Within DFT (PBEsol), GaAl₂WTi₂ (C2/m, monoclinic) is found to have a calculated band gap of 0.0 eV.

Within DFT (PBEsol), AlNiPdHf (F-43m, cubic) is found to have a calculated band gap of 0.0 eV.

Within MVS, Zn₄CuCaBaGe₃ (Pmm2, orthorhombic) (1/1 superlattice) is found to have a calculated band gap of 0.0 eV.

Ir2Co3Ni3 (Pmm2) (1 + 1 superlattice) was studied in hybrid DFT (HSE06), where its calculated band gap equals 0.0 eV.

Within MS2, SnCdPb₂Se₄ (P2/m, monoclinic) is found to have a calculated band gap of 0.0 eV.

Nb2C (P-3m1) was studied in PBEsol+DMFT, where its calculated band gap equals 0.0 eV. As measured, NbC0.5 (alloy, orthorhombic) has a band gap of 0 eV (a metal, no gap).

Within DFT (r2SCAN), W2BC2 (Imm2) is found to have a calculated band gap of 0.0 eV.

Cd3MgSe2S2 (R3m) (4 + 4 superlattice) was studied in r2SCAN+D4, where its calculated band gap equals 1.2 eV.

Within DFT (PBEsol), Ni2C (P63/mmc) is found to have a calculated band gap of 0.0 eV.

A two-dimensional (2D) nanosheet of PbAt₂ (two monolayers in the same orientation, astatine above lead) was studied in rev-vdW-DF2, where its calculated band gap equals 1.8 eV.

YGe₃ (Cmcm, orthorhombic) was studied in DFT (r2SCAN), where its calculated band gap equals 0.0 eV.

Within r2SCAN0, Ba₂SbSnAs (P2₁/m, monoclinic) is found to have a calculated band gap of 1.0 eV.

Ag₂PdCdY₄ (P4/nmm, tetragonal) (2/2 superlattice) was studied in SCAN, where its calculated band gap equals 0.0 eV.

Within HSE12s, PtTi₃ (Pm-3m, cubic) is found to have a calculated band gap of 0.0 eV. When PtTi3 (A15, Pm-3n) is measured, the band gap is 0 eV (a metal, no gap).

ZnMnSr₂O₂SeS (P3m1, trigonal) (2/2 superlattice) was studied in N12-SX, where its calculated band gap equals 1.9 eV.

Cd₂ZnNb (P4/mmm, tetragonal) was studied in DFT (r2SCAN), where its calculated band gap equals 0.0 eV.

Within hybrid DFT (HSE06), MgCaRbCsSb₂ (Pmm2, orthorhombic) (1/1 superlattice) is found to have a calculated band gap of 1.7 eV.

Within DFT (r2SCAN), Eu₂HFCl₂ (P-4m2, tetragonal) (1/1 superlattice) is found to have a calculated band gap of 0.7 eV.

HgCdO₂ (P2₁/c, monoclinic) (2/2 superlattice) was studied in PBEsol+D3, where its calculated band gap equals 0.3 eV.

Within hybrid DFT (HSE06), SrZrN2 (R-3m) is found to have a calculated band gap of 1.2 eV.

Within evGW@r2SCAN, ScYN₂ (P4/mmm, tetragonal) (3/3 superlattice) is found to have a calculated band gap of 0.9 eV.

Zr2Rh (I4/mmm) was studied in DFT (PBEsol), where its calculated band gap equals 0.0 eV. As measured, Zr2Rh (CuAl2 type) has a band gap of 0 eV (a metal, no gap).

MnS2 (P63/mmc) was studied in rev-vdW-DF2, where its calculated band gap equals 0.0 eV. When MnS2 (Pa-3) is measured, the band gap is 2.0 eV (approximate value quoted from Zhou et al.).

Au (Im-3m, cubic) was studied in sX-LDA, where its calculated band gap equals 0.0 eV. When Au (Fm-3m) is measured, the band gap is 0 eV (a metal, no gap).